First-principles data

Sc4AlN5 (R-3m) by DFT (PBEsol) (remark: doubtful: the gap is so narrow that the bands may be crossed or inverted) -> computed Eg^dir 1.203 eV
GaInCu2Se4 (I-42m), uniaxial strain ε = +1.5% along [001] by AM05 -> energy difference ΔE with respect to the unstrained lattice 0.631 meV atom⁻¹, σ (uniaxial, tension positive) 0.592 GPa
GaCuO2 (P3m1) by SevenNet-l3i5 (machine-learned potential) (remark: without LO-TO splitting) -> top zone-centre optical mode 613 1/cm [expt.: GaCuO2 (rhombohedral delafossite, R-3m): highest zone-centre phonon = 729 cm⁻¹ (Raman spectroscopy)]
tetragonal Mo5Si3 (I4/mcm) by DFT (PBE) -> mean density of states in a window of roughly ±0.4 eV centred on EF 0.892 states/eV per atom
Ga6In2Te3Se5 (P3m1), sheared by +3.6% between the [1-100] and [0001] axes by HSE06@PBE -> computed band gap 1.05 eV
Ni2RhFe (P3m1) by PW91 -> magnetic moment 1.15 Bohr magnetons per atom
Hf3Zr2O10 (R-3m), +1.5% biaxial strain in the (10-10) plane by PET-OMat-S (machine-learned potential) -> atomic volume 11.1 Å³ per atom
Sn2GePb (P3m1) by SevenNet-0 (machine-learned potential) -> C44 6.77 GPa
ZnCdSSe (P3m1) by DFT (PBE) -> unit-cell edge length a 4.108 angstrom, lattice constant c 13.59 angstrom, ρ_calc 4.831 g/cm³, nearest-neighbor distance averaged over all atoms 2.467 angstrom
CuO, atomically thin sheet by DFT-LDA -> mean density of states in a window of roughly ±0.2 eV centred on EF 0.433 states/eV per atom
ordered In0.5Ga1.5O3 (R3), +1% isotropic strain within the (0001) plane by PET-OMAD-S+D3(BJ) (machine-learned potential) -> energy difference ΔE with respect to the unstrained lattice 2.599 meV atom⁻¹, mean in-plane normal stress in the tension-positive convention 4.001 GPa
K3SbFe2O6 (C2/m) by PBE+U -> magnetic moment 0.00 Bohr magnetons per atom
Ge3Sn (P3m1) by PBE+D3(BJ) -> atomic volume 26.3 Å³ per atom
AlScLa2O6 (P4/mmm) by HSEsol -> computed Eg^dir 4.278 eV
ordered Mg0.5Zn0.5Te (Amm2) by rev-vdW-DF2 -> ρ_calc 5.139 g/cm³, nearest-neighbor distance averaged over all atoms 2.801 angstrom, unit-cell edge length a 3.980 angstrom, lattice parameter b 3.970 angstrom, lattice constant c 14.10 angstrom, average distance from the Mg site to its 3 nearest neighbors 2.871 angstrom
CuNiIr2 (I4/mmm), lattice parameters set to Co2NiCu values by DFT (PBE) -> nearest-neighbor distance averaged over all atoms 2.462 angstrom, average distance from the Ir site to its 12 nearest neighbors 2.510 angstrom